Computed values

Compound	Space group	Case	Functional	Remark	Result	expt.
SnGeO₄	Cmmm	-	HSE06 with spin-orbit coupling where it matters, over all directions	-	conduction-band effective mass 0.24 mₑ	-
strontium nitrate	Pa3̄	-	HSE06	-	cell volume per atom 13 Å³/atom	volume = 13.23 Å³/atom (diffraction)
HfSnO4	P2/c	element: O	r2SCAN	-	surface oxygen vacancy formation energy 2.35 eV	-
V5SiB2	I4/mcm	-	r2SCAN	-	modulus of rigidity 187 GPa; Young's modulus 444 GPa	-
Ga₂MgTe₂Se₂	C2	-	HSEsol	-	calculated energy band gap 2.3 eV	-
Mg₃TeSe₂	P3̄m1	-	r2SCAN+rVV10	-	mass per unit volume 4.48 g/cc; decomposition energy ΔEd (compound minus competing phases) 42 meV/atom; cohesive energy (E_coh) 3.51 eV/atom	-
MoW₃Ta₆(113) slab	P2₁/m	-	r2SCAN	-	vacuum work function 4.8 eV	-
C15b Ni₄MgGd(111) slab	-	-	r2SCAN	-	r²SCAN adsorption energy of O -1.77 eV; r²SCAN adsorption energy of C 1.54 eV; r²SCAN adsorption energy difference ΔE_C* − ΔE_O* 3.314 eV	-
TiLa₁₅Ba₈O₃₂	C2/m	-	r2SCAN	the magnetic order is undecided	magnetic moment per atom 0.0 Bohr magnetons per atom	-
zirconium triselenide	P2₁/m	-	G0W0@r2SCAN (with r2SCAN's spin-orbit coupling added)	-	calculated lowest direct G₀W₀ quasiparticle gap including SOC 1.47 eV; smallest vertical gap minus band gap by single-shot GW including spin-orbit effects 0.24 eV	-
CrGeO2	R-3m	-	r2SCAN	-	ΔHf -1.7 eV/atom	-
ZnErAsO	P4/nmm	-	HSE06	4f levels left out	calculated energy band gap 1.7 eV	-
Ti₃Ba₃O₈	Cmmm	-	r2SCAN	-	calculated energy band gap 0.0 eV	-
Al₁₂Ca(310) slab	I4/mmm	-	r2SCAN	-	surface energy γ 0.9 J/m²	-
BiAg₂Y₅(102) slab	I4/mcm	-	r2SCAN+rVV10	-	surface energy γ 1.2 J/m²	-
MnPd2Al4	R-3m	-	r2SCAN	-	ΔHf -0.6 eV/atom	-
rock-salt calcium oxide	Fm3̄m	-	derived from a search for surface states (r2SCAN)	-	semilocal Eg(surface)/Eg(bulk) 83 %	-
AlIn₃As₄	I4̄2m	-	HSE06	-	calculated energy band gap 1.0 eV	-
AlZn₃Zr₂(011̄5) slab	R3̄m	-	r2SCAN	-	surface energy γ 1.7 J/m²	-
NiZrSi₂	Cmcm	-	r2SCAN	-	ΔHf -0.8 eV/atom	-
BiYS₃(101̄) slab	P2₁/m	-	the study of adsorption in HSE06 (starting from r2SCAN+rVV10's structures)	-	ΔE_O* (HSE06) 1.29 eV; ΔE_S* (HSE06) 0.13 eV; difference in adsorption energies (O minus S) at the HSE06 level 1.15 eV	-
Ge3TeSe2	P3m1	(10-11) surface	r2SCAN	-	surface energy γ 0.3 J/m²	-
K2AgAs	Cmcm	-	r2SCAN+rVV10	-	K0 25 GPa	-
tricopper arsenide(111) slab	Pm3̄m	-	the study of adsorption in BEEF-vdW (on RPBE's structures)	-	σ_BEEF-vdW(ΔE_ads(S)) 0.16 eV	-
zircon-type praseodymium orthovanadate	-	-	derived from HSE06, and from the study of self-trapping (r2SCAN+rVV10, with the carrier's self-interaction removed), with any spin-orbit correction	4f levels left out	calculated separation of the self-trapped hole level from the CBM (any SOC correction included in the gap) 3.65 eV	-
Zn₃Li₂Ge₆O₁₆	P2₁	-	HSE06	-	calculated energy band gap 4.8 eV	-
AlGaZnO₄	Cmcm	-	r2SCAN	-	calculated energy band gap 2.9 eV	-
AlB2-type HfB2	P6/mmm	-	HSE06	-	B (HSE06) 262 GPa; shear modulus calculated with the HSE06 hybrid functional 263 GPa; HSE06 Young's modulus 591 GPa	bulk modulus = 222 GPa, shear modulus = 236 GPa (hexagonal, average shear modulus), Young's modulus = 500 GPa (polycrystal)
TaRu₂Ge	I4/mmm	-	r2SCAN+rVV10	-	mass per unit volume 12.95 g/cc; cohesive energy (E_coh) 6.78 eV/atom; total density of states (TDOS) at EF 0.429 per eV per atom	-
ZnLa₂BaO₅(112) slab	I4/mcm	-	band alignment (HSE06, as a correction to r2SCAN)	about 1.0 eV less on a face of like energy	HSE06 VBO for holes coming from GaN -0.89 eV; HSE06 limiting barrier height from GaN at the most stable surface -0.89 eV	-
hawleyite (cadmium sulfide)	-	-	DD-r2SCANH with spin-orbit coupling	-	calculated energy band gap 2.6 eV	band gap = 2.53 eV (zincblende, 0 K, direct)
Ni₂La₂Ge	Immm	compare: mixture	LDA	-	DFT-LDA atomic volume 18.86 Å³/atom; energy of formation ΔEf (DFT-LDA) -0.569 eV/atom	-